| crystal | symmetry | case | theory | remark | result | expt. |
|---|---|---|---|---|---|---|
| Co2Cu2Al | Imm2 | (110) surface plane, 4.1 Å thick film | LDA | - | net magnetic moment μ 0.55 μB per atom | - |
| YHo3N4 | Pm-3m | - | PBEsol | - | formation energy per atom -1.74 eV per atom | - |
| Hf2Sn2Te3SSe4 | - | 2D sheet | SevenNet-l3i5 (machine-learned potential) | - | mixing energy relative to isostructural HfSnS2Se2 and HfSnTe2Se2 sheets -12.90 meV per atom | - |
| MgSnO2 | Pm | Al substituting for Sn (site 2 of 3), 1 in 6 | rev-vdW-DF2 | doubtful: the moment doesn't fit the electron count, so bands are partly filled on this k-mesh | total spin moment per cell 0.567 Bohr magnetons; maximum local spin moment 0.095 Bohr magnetons | - |
| Ge3Si5 | R3m | gallium substitutional on germanium (site 3 of 3), on 1 of 12 sublattice sites | r2SCAN | doubtful: it includes the strain energy of another functional's geometry | ΔE_sub 0.48 eV | - |
| TaN | P-62m | (10-10) surface, 16.3 Å film | r2SCAN+SOC | - | theoretical band-gap energy 0.00 eV | bulk TaN (ε, hexagonal, P-62m): band gap = 0 eV (a metal, no gap) |
| dhcp cobalt | - | (0001) surface plane, 9.9 Å thick film | LDA | - | net magnetic moment μ 1.59 μB per atom | - |
| 2H-silicon carbide | - | (10-10) surface plane, hydrogen-terminated film, 13.4 Å thick | rSCAN | - | electron affinity χ 2.14 eV | - |
| TiVC2 | P4/mmm | - | PBEsol | - | lattice parameter along the a axis 2.975 angstrom; c 4.189 angstrom | - |
| CoNiB | Ima2 | - | PBE | doubtful: it includes the strain energy of another functional's geometry | formation energy per atom -0.24 eV per atom | - |
| ZrTiSi2 | Pmc21 | indium substitutional on silicon (next to 2 Si, 3 Ti and 4 Zr), on 1 of 16 sublattice sites | PBEsol | - | D(E) averaged from about 0.4 eV below to about 0.4 eV above E_F 0.396 states/eV per atom | - |
| SnPtTe4 | P2/m | - | PBE+D3(BJ) | - | lattice parameter along the a axis 5.382 angstrom; length of lattice vector b 4.144 angstrom; c 7.262 angstrom | - |
| Y4C4IBr3 | - | 2D sheet | PBEsol | doubtful: it includes the strain energy of another functional's geometry | mixing energy relative to isostructural YCBr and YCI sheets 1.061 meV per atom | - |
| Al3P2As | P3m1 | (11-20) surface, 3.9 Å film | PBE+D3 | - | valence band maximum below the vacuum level 5.72 eV | - |
| InGa2PAs2 | P3m1 | (11-20) surface plane, 10.3 Å thick film | RPBE | - | theoretical direct band gap 1.021 eV | - |
| wurtzite aluminum nitride | P63mc | carbon substitutional on nitrogen, on 1 of 18 sublattice sites | r2SCAN | doubtful | total spin moment per cell 1 Bohr magnetons | - |
| vacancy-ordered double perovskite K2PtBr6 | Fm-3m | (111) surface, 18.3 Å film | r2SCAN+rVV10 | - | theoretical band-gap energy 1.48 eV | - |
| Si2CGe | P3m1 | neutral silicon vacancy (site 5 of 6), 36-atom host supercell | PBEsol | - | D(E) averaged from about 0.4 eV below to about 0.4 eV above E_F 0.255 states/eV per atom | - |
| Ta2VB6 | R-3m | neutral vanadium vacancy, 36-site supercell, all Δμ = 0 relative to the elemental phases | r2SCAN+SOC | doubtful: it includes the strain energy of another functional's geometry | E_form 0.77 eV | - |
| InAl2BSb4 | R3m | (11-20) surface plane, 4.2 Å thick film | r2SCAN | - | valence band maximum below the vacuum level 5.24 eV | - |
| Cs2AgInCl2F4 | I4/mmm | - | r2SCAN | - | theoretical band-gap energy 2.64 eV | - |
| TiSn3S7Se | Cm | indium substitutional on tin (next to 6 S), on 1 of 6 sublattice sites | PBEsol | - | ΔE_sub 0.50 eV | - |
| VMoO5 | P4/n | - | r2SCAN | - | lattice parameter along the a axis 6.588 angstrom; c 4.245 angstrom | a = 6.608, c = 4.265 Å (diffraction) |
| Cs2LaYZn2Te6 | C2/m | - | PET-MAD-S 1.6 (machine-learned potential) | - | bulk modulus K 19 GPa | - |
| LaYAl2O6 | R32 | bismuth substitutional on yttrium, on 1 of 4 sublattice sites | PBE | - | ΔE_sub 6.11 eV | - |
| CdHgSe2 | R3m | neutral antisite cadmium on the mercury sublattice, 28-site supercell, all Δμ = 0 relative to the elemental phases | PBE | - | E_form -0.83 eV | - |
| α-tin | Fd-3m | (110) surface plane, hydrogen-terminated film, 14.1 Å thick | WC | - | electron affinity χ 4.33 eV | - |
| gold | - | thin film exposing the (001) face, t ≈ 10 Å, outermost Au atoms replaced with Cu | LDA | - | WF 4.34 eV | - |
| Ga4TeSeS2 | - | 2D sheet | PBE | doubtful: the cell and its end members may not have kept one structure | mixing energy relative to isostructural Ga2SeS and Ga2TeS sheets -0.020 meV per atom | - |
| Cs2FCl | R-3m | neutral cesium vacancy, -1.2% biaxial epitaxial strain on (0001) (ordered-phase indexing), 28-atom simulation cell, elemental phases as reference | SevenNet-l3i5 (machine-learned potential) | - | E_form 3.27 eV | - |
| GeSiN2O | Cc | (010) surface plane, 5.7 Å thick film | PBEsol | - | valence band maximum below the vacuum level 6.40 eV | - |
| Ba2F2ClI | P4mm | - | SevenNet-l3i5 (machine-learned potential) | - | V/N 28.4 Å^3/atom | - |